Computed values

(001) baddeleyite-type titanium(IV) oxide surface, thickness t = 9.9 Å by PBEsol → IP 7.69 eV; vs experimental value: TiO2 (P42/mnm): ionisation energy = 7.36 eV (single crystal, (001) face, photoelectron spectroscopy)
(010) YScIn2N4 surface (Cm), thickness t = 8.3 Å by PBEsol → IP 3.93 eV
HfO2 (hafnium(IV) oxide), (100)-oriented film, thickness: approx. 10 Å by PBEsol → IP 7.05 eV
(11-20) lonsdaleite germanium surface, 8.1 Å thick hydrogen-passivated film by PBE → IP 4.67 eV